{"compound": "SnGeSi4", "space_group": "P3m1", "method": "GFN1-xTB (tight binding)", "incompressibility [GPa]": 74}
{"compound": "MnFe5", "space_group": "F-43m", "system": "P = 5 GPa", "method": "DFT-r2SCAN", "mean atomic volume [Å^3/atom]": 11.9}
{"compound": "Ti5Pd", "space_group": "P4/mmm", "method": "HISS+SOC", "electronic density of states near the Fermi level (within about 0.2 eV) [states/eV per atom]": 0.609}
{"compound": "K3ClBr2", "space_group": "P-3m1", "system": "P = 2 GPa", "method": "r²SCAN+D4", "lowest q = 0 optical phonon frequency ν_opt (minus sign if imaginary) [cm⁻¹]": 72.38, "one-third of the trace of the high-frequency dielectric tensor": 2.503, "directionally averaged long-wavelength refractive index": 1.582, "birefringence n∥ − n⊥ relative to the optic axis": -0.002}
{"compound": "WInO4", "space_group": "Cmmm", "system": "biaxial ε∥ = +2%, (001) plane", "method": "DFT-PBEsol", "lowest q = 0 optical phonon frequency ν_opt (minus sign if imaginary) [cm⁻¹]": 102.0}
{"compound": "B1 scandium monosulphide", "system": "uniaxially strained by +3.6% along [110]", "method": "DFT-r2SCAN", "lowest q = 0 optical phonon frequency ν_opt (minus sign if imaginary) [cm⁻¹]": 295.8}
{"compound": "Ti2RuAl5", "space_group": "Cmmm", "method": "mBEEF", "remark": "doubtful: it includes the strain energy of another functional's geometry", "enthalpy of formation [eV/atom]": -0.51}
{"compound": "K2NiF4-type dibarium stannate", "method": "G0W0+BSE", "n at 589 nm including e–h interaction": 2.049}
{"compound": "Fe6CoNi3", "space_group": "Amm2", "method": "DFT-PBEsol", "ν (Hill average)": 0.319, "isotropic aggregate VP [km s⁻¹]": 5.790, "aggregate shear-wave velocity VS [km s⁻¹]": 2.987, "ΘD (elastic) [K]": 450.7}
{"compound": "fergusonite lanthanum orthoniobate", "system": "ε_biax = +2% in the (010) plane, all other strains zero", "experiment": "unstrained LaNbO4 (C2/c): refractive index 2.087 (at 589 nm, least principal value)", "method": "DFT-r2SCAN", "lowest q = 0 optical phonon frequency ν_opt (minus sign if imaginary) [cm⁻¹]": 100.1, "one-third of the trace of the high-frequency dielectric tensor": 4.326, "directionally averaged long-wavelength refractive index": 2.080}
{"compound": "La2InSn3Al4", "space_group": "Amm2", "method": "DFT-HSE06", "enthalpy of formation [eV/atom]": -0.26}
{"compound": "Sn4SSeTe2", "space_group": "R3m", "method": "DFT-PBEsol", "remark": "without LO-TO splitting", "highest phonon wavenumber at q = 0 (without LO–TO splitting) [cm⁻¹]": 189}
{"compound": "CaZnW2O8", "space_group": "I-4", "method": "DFT-PBEsol", "mean atomic volume [Å^3/atom]": 11.7}
{"compound": "AuP2", "space_group": "P21/c", "method": "DFT-PBEsol", "incompressibility [GPa]": 63}
{"compound": "TaIr", "space_group": "P4/mmm", "system": "uniaxially strained by +1.5% along [100]", "method": "PBEsol+SOC", "electronic density of states near the Fermi level (within about 0.2 eV) [states/eV per atom]": 0.769, "mean Fermi velocity ⟨vF⟩ [10⁵ m/s]": 5.979}
{"compound": "AgTlSiSe4", "space_group": "I-4", "method": "WC", "enthalpy of formation [eV/atom]": -0.29}
{"compound": "digallium pentatelluride (Ga2Te5)", "space_group": "I4/m", "experiment": "a = 7.913, c = 6.848 Å (tetragonal), density 5.85 g/cm³ (tetragonal)", "method": "DFT-r2SCAN", "a-axis lattice constant [Å]": 8.143, "c [Å]": 6.918, "crystallographic density Dx [g cm⁻³]": 5.630, "nearest-neighbor distance averaged over all atoms [Å]": 2.707, "average distance from Ga to its 4 nearest neighbors [Å]": 2.652}
{"compound": "HfSc3Ir2", "space_group": "Fmm2", "method": "DFT-r2SCAN", "electronic density of states near the Fermi level (within about 0.2 eV) [states/eV per atom]": 1.130}
{"compound": "Mg2ScZrAu2Cu2", "space_group": "P-4m2", "system": "lattice parameters set to Mg2ScZrAu2Ag2 values", "method": "vdW-DF3-opt1", "electronic density of states near the Fermi level (within about 0.2 eV) [states/eV per atom]": 0.648}
{"compound": "KRb3Ag4Se4", "space_group": "I4mm", "method": "DFT-r2SCAN", "CBM effective mass [m_e]": 0.19}
{"compound": "RuPdP", "space_group": "P4/nmm", "system": "on the lattice of CoPdP", "method": "r²SCAN+rVV10", "calculated energy gap [eV]": 0.00}
{"compound": "NiWO4", "space_group": "P2/c", "system": "+2% biaxial strain in the (001) plane, other dimensions held", "experiment": "unstrained NiWO4 (monoclinic wolframite, P2/c): highest zone-centre phonon 892 cm⁻¹ (single crystal, 300 K, polarized Raman scattering)", "method": "DFT-HSE06", "remark": "not the ground state; without LO-TO splitting", "highest phonon wavenumber at q = 0 (without LO–TO splitting) [cm⁻¹]": 892}
{"compound": "TiPdGe", "space_group": "P-62m", "experiment": "volume 15.52 Å³/atom (293 K, diffraction)", "method": "r²SCAN-L", "mean atomic volume [Å^3/atom]": 15.7}
{"compound": "Fr6O2IBr", "space_group": "P-6m2", "method": "r²SCAN+D4", "remark": "doubtful: it includes the strain energy of another functional's geometry", "enthalpy of formation [eV/atom]": -1.50}
{"compound": "Al3P2Sb", "space_group": "I-4m2", "method": "TASK", "calculated minimum direct band gap [eV]": 2.075}
{"compound": "WMoSn", "space_group": "I4/mmm", "system": "biaxial ε∥ = +1%, (001) plane", "method": "DFT-PBEsol", "electronic density of states near the Fermi level (within about 0.2 eV) [states/eV per atom]": 0.357, "E_strain [meV/atom]": 3.731, "average in-plane stress (tensile positive) [GPa]": 3.201}
{"compound": "Lu2Sc4TaO12", "space_group": "P1", "method": "DFT-r2SCAN", "remark": "doubtful: the average over energy may be far from the value at the Fermi level itself, and can even change the other way", "electronic density of states near the Fermi level (within about 0.4 eV) [states/eV per atom]": 0.551}
{"compound": "IrPtCu6", "space_group": "P4/mmm", "method": "DFT-PBEsol", "incompressibility [GPa]": 208}
{"compound": "TiRuO3", "space_group": "R-3", "method": "DFT-PBEsol", "remark": "without LO-TO splitting", "highest phonon wavenumber at q = 0 (without LO–TO splitting) [cm⁻¹]": 613}
{"compound": "MnPd5", "space_group": "P-62m", "method": "LDA (VWN)", "remark": "not the ground state", "electronic density of states near the Fermi level (within about 0.2 eV) [states/eV per atom]": 1.371, "spin polarisation of the electronic states near the Fermi level [%]": 25.20, "maximum site-projected spin moment [Bohr magnetons]": 3.782}
{"compound": "Mn4Rh4BiSb3", "space_group": "P-43m", "method": "DFT-PBEsol", "incompressibility [GPa]": 125}
{"compound": "ZrZn5", "space_group": "P2/m", "method": "r²SCAN+D3(BJ)-ATM", "mean atomic volume [Å^3/atom]": 15.4}